| compound | symmetry | system | functional | V/N [Å^3/atom] | experiment |
|---|---|---|---|---|---|
| hafnium ditelluride | P-3m1 | at p = 1 GPa | LDA | 26.7 | - |
| Zr2SSe2Te | Pm | - | LDA | 24.1 | - |
| WMo6 | R-3m | - | r2SCAN | 15.7 | - |
| open-framework Si (Si24) | Cmcm | - | r²SCAN+rVV10 | 21.6 | Si (Fd-3m): volume = 20.02 Å³/atom (298 K, diffraction) |
| YAgSSe | Cmm2 | - | r2SCAN | 23.2 | - |
| CsYS2 | P63/mmc | - | r2SCAN | 29.1 | - |
| B2NP | P-4m2 | -2% equibiaxial strain in (001) | WC | 8.4 | - |
| ordered In0.5Al0.5S | Cm | - | rVV10 | 25.1 | - |